We ran DFT-PBEsol on a two-dimensional (2D) nanosheet of Bi6 S5 Sb2 Se7 and found that its mean distance to the nearest neighbour is 2.747 Å, its height between the outermost atoms is 7.024 Å, its lattice constant a is 8.053 Å, its lattice constant b is 8.060 Å, its mean distance from Se to its 3 nearest neighbours is 2.895 Å and its mean distance from S to its 3 nearest neighbours is 2.753 Å.
We ran DFT (LDA) on Sb substituting for Si (site 11 of 13) in Si13C3 in Pm (7.69% Sb) and found that its density of states within about 0.4 eV of the Fermi level is 0.205 states/eV per atom.
When NbW in Cmmm is calculated with DFT-PBE, the lattice constant a is 3.239 Å, the lattice constant b is 4.562 Å and the lattice constant c is 4.588 Å.
When the (10-10) facet of wurtzite CdSe in P6₃mc, hexagonal (11.2 Å film) is calculated with DFT-PBEsol, the surface energy is 0.30 J/m².
We ran DFT-PBEsol on a (010)-oriented film of Hf1 O4 W1 (about 10 Å thick ({110} on the underlying tetragonal axes), with S for the outermost O) and found that its mean distance to the nearest neighbour is 2.044 Å, its height between the outermost atoms is 10.73 Å and its distance from a replaced site to the nearest atom of the rest of the film is 2.296 Å.
We ran RPBE on lutetium on the yttrium site (LuY) in a sheet of C1 I1 Y1 (1 in 8) and found that its density of states within about 0.4 eV of the Fermi level is 0.262 states/eV per atom.
When Bi1 Ge1 Sb3 Sn1 Te8 in Pm, monoclinic is calculated with DFT (r2SCAN), the energy of mixing from Ge2BiSb3Te8 and Sn2BiSb3Te8 in the Pm structure is 4.839 meV/atom.
When the (001) facet of Mo1 Si6 W2 in C222, orthorhombic (19.8 Å film) is calculated with DFT-PBEsol, the work function is 4.34 eV.
When B2 N1 P1 in R3m, rhombohedral is calculated with DFT (LDA), the calculated widest gap near the Fermi level is 0.383 eV and the calculated gap between filled and empty levels is 0.383 eV.
When NaLiNb2O6 in R3 is calculated with DFT (r2SCAN), the elastic constant C44 is 25.57 GPa, the Poisson's ratio (Hill average) is 0.294, the longitudinal speed of sound in a polycrystal is 5.739 km/s, the transverse speed of sound in a polycrystal is 3.100 km/s and the elastic Debye temperature is 450.3 K.
Experimentally, CsBr (Pm-3m) has an ionisation energy of 7.29 eV (photoelectric threshold). When the (110) facet of B2 CsBr (9.0 Å film) is calculated with HSE06@PBE, the ionization energy is 6.01 eV.
We ran DFT-PBE on the (100) facet of gamma-TiCu in P4/nmm, tetragonal (6.3 Å film) and found that its density of states within about 0.2 eV of the Fermi level is 1.107 states/eV per atom.
When a (0001)-oriented film of O2 Si1 (about 9 Å thick, with Se for the outermost O) is calculated with HSE06@PBE, the electron affinity is 3.61 eV.
We ran DFT-PBE on a neutral Al vacancy in ScAlCTe in R3m (28-atom cell, from the pure elements) (remark: doubtful: it includes the strain energy of another functional's geometry) and found that its formation energy is 3.12 eV.
When a two-dimensional (2D) nanosheet of Mo2 S5 Se1 W1 is calculated with DFT-PBE (remark: doubtful), the electron affinity is 3.84 eV.
In experiments on the (110) surface of GaAs (F-43m), the ionisation energy is 5.56 eV ((110) face). We ran PBE+D3(BJ) on the (110) surface of zinc-blende GaAs in F-43m (6.0 Å film) and found that its ionization energy is 4.93 eV.
When the (11-20) facet of Al2 C1 S1 in R3m, rhombohedral (8.5 Å film) is calculated with DFT (LDA), the surface energy is 1.30 J/m².
When the (101) facet of Cr2 In1 in I4/mmm, tetragonal (8.6 Å film) is calculated with DFT (r2SCAN), the calculated band gap is 0.00 eV.
In the lab, RhGe (P213) shows a = 4.862 Å. When B20-type RhGe is calculated with DFT (r2SCAN), the lattice constant a is 4.905 Å.
Experiment gives In0.5Ga0.5N (alloy, wurtzite, P63mc) a band gap of 1.75 eV (film, 295 K, optical absorption). We ran HSEsol on a neutral In vacancy in InGaN2 in R3m (28-atom cell) and found that its calculated widest gap near the Fermi level is 0.867 eV, its calculated gap between filled and empty levels is 0.867 eV, its net spin moment of the cell is 3 μB and its largest spin moment on one atom is 0.655 μB.
When a neutral hydrogen interstitial (Hᵢ) in L10 NiPt in P4/mmm, tetragonal (32-atom cell) is calculated with DFT-PBE, the density of states within about 0.4 eV of the Fermi level is 1.395 states/eV per atom, the spin polarisation near the Fermi level is -42.48 %, the net spin moment of the cell is 16.64 μB and the largest spin moment on one atom is 0.753 μB.
We ran optB88-vdW on a two-dimensional (2D) nanosheet of Hf1 Te2 in P-3m1, trigonal (1 layer) (remark: doubtful) and found that its work function is 4.89 eV.
We ran DFT (LDA) on a two-dimensional (2D) nanosheet of Al5 Ga1 S3 Se3 (remark: doubtful) and found that its hole mass (harmonic mean over directions) is 2.895 m_e.
When the (110) facet of Mo1 N1 W1 in Imma, orthorhombic (5.9 Å film) is calculated with DFT-PBEsol, the work function is 4.38 eV.